First-principles data

DFT (PBEsol) predicts that orthorhombic tridymite (silicon(IV) oxide) in C2221, No. 20 has a unit-cell parameter a of 4.993 angstrom, a cell length b of 8.837 angstrom, a c-axis lattice parameter of 8.329 angstrom, a density of 2.172 g/cm3, a ⟨dNN⟩ of 1.614 angstrom and a shortest O nearest-neighbour distance of 1.609 angstrom. In experiments on it, a = 5.034, b = 8.755, c = 8.212 Å (diffraction, on the paper's own axes) and the density is 2.26 g/cm³ (α-tridymite, natural mineral).

r2SCAN meta-GGA predicts that C54 TiGe2 in Fddd (-1.5% uniaxial strain along [001]) has a unit-cell parameter a of 5.071 angstrom, a cell length b of 8.643 angstrom, a c-axis lattice parameter of 8.601 angstrom, a density of 6.805 g/cm3, a ⟨dNN⟩ of 2.591 angstrom and a shortest Ti nearest-neighbour distance of 2.591 angstrom. In experiments on TiGe2 (Fddd), a = 8.611, b = 5.031, c = 8.789 Å (powder XRD, on the paper's own axes). In experiments on unstrained TiGe2 (TiSi2 type, Fddd), the density is 6.69 g/cm³ (X-ray).

r2SCAN meta-GGA gives MgPb3S2Se2 in Pmm2 a unit-cell parameter a of 4.147 angstrom, a cell length b of 5.948 angstrom, a c-axis lattice parameter of 8.450 angstrom, a density of 6.915 g/cm3 and a ⟨dNN⟩ of 2.877 angstrom.

HSE06 hybrid DFT gives BaAg2SiS2Te2 in C2, No. 5 (biaxially strained by +1.6% in the (001) plane) a unit-cell parameter a of 10.06 angstrom, a cell length b of 8.529 angstrom, a c-axis lattice parameter of 7.110 angstrom, a density of 5.062 g/cm3, a ⟨dNN⟩ of 2.500 angstrom and a shortest Si nearest-neighbour distance of 2.117 angstrom.

HSE06+D3 predicts that elemental nitrogen in Cmcm, No. 63 (+3% strain applied along the [010] axis) (remark: doubtful: two programs disagree under rev-vdW-DF2) has a unit-cell parameter a of 4.628 angstrom and a mean transverse strain ε_trans of -0.843 %.

HSE06 hybrid DFT predicts that In3AlAs4 in P3m1 (+1.5% biaxial strain in the (0001) plane) has a unit-cell parameter a of 4.297 angstrom, a c-axis lattice parameter of 13.83 angstrom, a density of 5.040 g/cm3, a ⟨dNN⟩ of 2.589 angstrom, a shortest As nearest-neighbour distance of 2.469 angstrom and a d_max from As to its first coordination shell of 2.660 angstrom.

r2SCAN meta-GGA predicts that CdZn5S4Se2 in P3m1 has a unit-cell parameter a of 3.924 angstrom, a c-axis lattice parameter of 19.36 angstrom, a density of 4.666 g/cm3, a ⟨dNN⟩ of 2.363 angstrom, a shortest S nearest-neighbour distance of 2.325 angstrom and a d_max from S to its first coordination shell of 2.492 angstrom.

r2SCAN meta-GGA predicts that Ag10PtAu in Fmmm (+3% biaxial strain in the (100) plane) has a unit-cell parameter a of 5.589 angstrom, a cell length b of 8.532 angstrom, a c-axis lattice parameter of 17.79 angstrom, a density of 11.52 g/cm3, a ⟨dNN⟩ of 2.795 angstrom and a shortest Au nearest-neighbour distance of 2.795 angstrom.

r2SCAN meta-GGA predicts that cadmium carbodiimide in R-3m, No. 166 has a unit-cell parameter a of 3.556 angstrom, a c-axis lattice parameter of 14.58 angstrom, a density of 4.754 g/cm3 and a ⟨dNN⟩ of 1.517 angstrom. Measurements on CdCN2 (R-3m) find a = 3.532, c = 14.555 Å (diffraction).

r2SCAN meta-GGA gives monoclinic aluminum orthoniobate in C2/m, No. 12 (biaxially strained by +1% in the (001) plane) a unit-cell parameter a of 12.26 angstrom, a cell length b of 3.804 angstrom, a c-axis lattice parameter of 6.449 angstrom, a density of 4.268 g/cm3, a ⟨dNN⟩ of 1.868 angstrom and a shortest O nearest-neighbour distance of 1.793 angstrom. In experiments on AlNbO4 (C2/m), a = 12.156, b = 3.735, c = 6.489 Å (X-ray powder diffraction, on the paper's own axes).

HSE06 hybrid DFT gives Rb2HfCl2I4 in C2/m (+0.5% uniaxial strain along [100]) a unit-cell parameter a of 13.25 angstrom, a cell length b of 8.247 angstrom, a c-axis lattice parameter of 6.750 angstrom, a density of 4.245 g/cm3, a ⟨dNN⟩ of 2.873 angstrom and a shortest Cl nearest-neighbour distance of 2.424 angstrom.

DFT (PBEsol) gives NaH2N in C2, No. 5 a unit-cell parameter a of 5.184 angstrom, a cell length b of 4.825 angstrom, a c-axis lattice parameter of 3.565 angstrom, a density of 1.625 g/cm3, a ⟨dNN⟩ of 1.365 angstrom and a conventional unit-cell parameter β of 116.6 °. In experiments on NaH2N (orthorhombic, Fddd), the density is 1.39 g/cm³.

r2SCAN+D3(BJ) gives γ-indium(II) selenide a unit-cell parameter a of 4.023 angstrom, a c-axis lattice parameter of 25.32 angstrom, a density of 5.441 g/cm3, a ⟨dNN⟩ of 2.645 angstrom and a shortest interatomic distance involving In of 2.644 angstrom. Measurements on InSe (R3m) find a = 4.005, c = 24.96 Å (rhombohedral, X-ray diffraction) and a density of 5.53 g/cm³ (rhombohedral).

r2SCAN meta-GGA predicts that Mo2Ag2Cu in I4mm, No. 107 has a unit-cell parameter a of 2.665 angstrom, a c-axis lattice parameter of 21.45 angstrom, a density of 10.27 g/cm3, a ⟨dNN⟩ of 2.665 angstrom, a shortest Cu nearest-neighbour distance of 2.665 angstrom and a d_max from Cu to its first coordination shell of 2.738 angstrom.

r2SCAN meta-GGA gives CoPt3Al4 in R3, No. 146 (at p = 6 GPa) a unit-cell parameter a of 6.755 angstrom, a c-axis lattice parameter of 8.213 angstrom, a density of 11.54 g/cm3, a ⟨dNN⟩ of 2.468 angstrom, a shortest Pt nearest-neighbour distance of 2.483 angstrom and a d_max from Pt to its first coordination shell of 2.964 angstrom.

r2SCAN meta-GGA gives La2O2Se in I4/mmm (-0.5% biaxial strain in the (001) plane) a unit-cell parameter a of 4.000 angstrom, a c-axis lattice parameter of 12.80 angstrom, a density of 6.304 g/cm3, a ⟨dNN⟩ of 2.574 angstrom, a shortest Se nearest-neighbour distance of 3.435 angstrom and a d_max from Se to its first coordination shell of 4.451 angstrom.

r2SCAN meta-GGA gives TiTaAl6 in P4/mmm, No. 123 a unit-cell parameter a of 3.826 angstrom, a c-axis lattice parameter of 8.553 angstrom, a density of 5.183 g/cm3 and a ⟨dNN⟩ of 2.705 angstrom.

r2SCAN meta-GGA gives Hf2V3Pt in R-3m (+0.75% uniaxial strain along [0001]) a unit-cell parameter a of 5.068 angstrom, a c-axis lattice parameter of 13.19 angstrom, a density of 11.97 g/cm3, a ⟨dNN⟩ of 2.699 angstrom, a shortest Hf nearest-neighbour distance of 2.977 angstrom and a d_max from Hf to its first coordination shell of 3.302 angstrom.

r2SCAN+D3(BJ) predicts that 2H-SnS2 in P-3m1 (-3% uniaxial strain along [1-100]) has a unit-cell parameter a of 3.584 angstrom, a c-axis lattice parameter of 5.991 angstrom, a density of 4.470 g/cm3, a ⟨dNN⟩ of 2.531 angstrom, a shortest S nearest-neighbour distance of 2.531 angstrom and a d_max from S to its first coordination shell of 2.572 angstrom. When unstrained SnS2 (P-3m1) is measured, the density is 4.5 g/cm³ (288 to 298 K). When unstrained SnS2 (hexagonal, P-3m1) is measured, a = 3.651, c = 5.904 Å (single crystal, halogen-free vapor transport, slightly sulfur deficient, X-ray diffraction).

r2SCAN meta-GGA predicts that CsNaLiTaS4 in I-4, No. 82 has a unit-cell parameter a of 7.050 angstrom, a c-axis lattice parameter of 8.974 angstrom, a density of 3.514 g/cm3, a ⟨dNN⟩ of 2.536 angstrom, a shortest S nearest-neighbour distance of 2.280 angstrom and a d_max from S to its first coordination shell of 2.569 angstrom.

r2SCAN meta-GGA predicts that In3NSb2 in I-4m2, No. 119 has a unit-cell parameter a of 4.267 angstrom, a c-axis lattice parameter of 18.00 angstrom, a density of 6.102 g/cm3 and a ⟨dNN⟩ of 2.549 angstrom.

r2SCAN meta-GGA predicts that CaGe4O9 in C2, No. 5 (biaxially strained by +1% in the (010) plane) has a unit-cell parameter a of 7.280 angstrom, a cell length b of 11.02 angstrom, a c-axis lattice parameter of 4.762 angstrom, a density of 4.597 g/cm3, a ⟨dNN⟩ of 1.806 angstrom and a shortest Ca nearest-neighbour distance of 2.377 angstrom. Measurements on unstrained CaGe4O9 (hexagonal) find a density of 4.61 g/cm³.

r2SCAN+rVV10 predicts that tin monotelluride in P3m1, No. 156 has a unit-cell parameter a of 4.184 angstrom, a c-axis lattice parameter of 4.696 angstrom, a density of 5.744 g/cm3, a ⟨dNN⟩ of 2.947 angstrom and an average distance between Sn and its 3 nearest neighbours of 2.947 angstrom. When SnTe (cubic, Fm-3m) is measured, the density is 6.445 g/cm³ (298 K).

r2SCAN meta-GGA gives Cd3Hg2Te5 in R3m, No. 160 a unit-cell parameter a of 4.644 angstrom, a c-axis lattice parameter of 56.77 angstrom, a density of 6.466 g/cm3 and a ⟨dNN⟩ of 2.841 angstrom.

r2SCAN meta-GGA gives AlBNP in Pmm2 (-1% biaxial strain in the (010) plane) a unit-cell parameter a of 2.769 angstrom, a cell length b of 3.374 angstrom, a c-axis lattice parameter of 4.723 angstrom, a density of 3.114 g/cm3, a ⟨dNN⟩ of 1.790 angstrom and a shortest Al nearest-neighbour distance of 1.907 angstrom.

r2SCAN meta-GGA gives Ba2NF in R-3m (+1.6% biaxial strain in the (0001) plane) a unit-cell parameter a of 4.058 angstrom, a c-axis lattice parameter of 19.61 angstrom, a density of 5.481 g/cm3, a ⟨dNN⟩ of 2.817 angstrom, a shortest N nearest-neighbour distance of 2.775 angstrom and a d_max from N to its first coordination shell of 2.775 angstrom.

DFT (PBEsol) gives La2Pt2Zn in Immm, No. 71 a unit-cell parameter a of 4.506 angstrom, a cell length b of 5.696 angstrom, a c-axis lattice parameter of 8.582 angstrom, a density of 11.06 g/cm3 and a ⟨dNN⟩ of 2.803 angstrom.

r2SCAN meta-GGA predicts that Mn2AlGe in I4mm, No. 107 (+2% strain applied along the [110] axis) has a unit-cell parameter a of 2.766 angstrom, a c-axis lattice parameter of 14.08 angstrom, a density of 6.460 g/cm3, a ⟨dNN⟩ of 2.417 angstrom, a shortest Mn nearest-neighbour distance of 2.324 angstrom and a d_max from Mn to its first coordination shell of 2.905 angstrom.

DFT (PBEsol) gives rock-salt tin(II) selenide in Fm-3m, No. 225 a unit-cell parameter a of 5.933 angstrom, a density of 6.286 g/cm3, a ⟨dNN⟩ of 2.967 angstrom and an average distance between Sn and its 6 nearest neighbours of 2.967 angstrom. In experiments on it, a = 5.99 Å (NaCl type, 298 K). In experiments on SnSe (Pnma), the density is 6.179 g/cm³.

r2SCAN meta-GGA gives ZnHfN2 in P3m1, No. 156 (at p = 15 GPa) a unit-cell parameter a of 3.174 angstrom, a c-axis lattice parameter of 5.159 angstrom, a density of 10.03 g/cm3, a ⟨dNN⟩ of 1.980 angstrom, a shortest Zn nearest-neighbour distance of 1.884 angstrom and a d_max from Zn to its first coordination shell of 2.081 angstrom.

r2SCAN meta-GGA predicts that wolframite-type scandium orthoniobate in P2/c, No. 13 (biaxially strained by +3% in the (001) plane) has a unit-cell parameter a of 4.966 angstrom, a cell length b of 5.859 angstrom, a c-axis lattice parameter of 4.963 angstrom, a density of 4.643 g/cm3, a ⟨dNN⟩ of 1.949 angstrom and a shortest Sc nearest-neighbour distance of 2.081 angstrom.

r2SCAN meta-GGA predicts that TiSi3C4 in Pmm2 has a unit-cell parameter a of 3.126 angstrom, a cell length b of 6.321 angstrom, a c-axis lattice parameter of 4.460 angstrom, a density of 3.395 g/cm3, a ⟨dNN⟩ of 1.904 angstrom and a shortest Ti nearest-neighbour distance of 2.007 angstrom.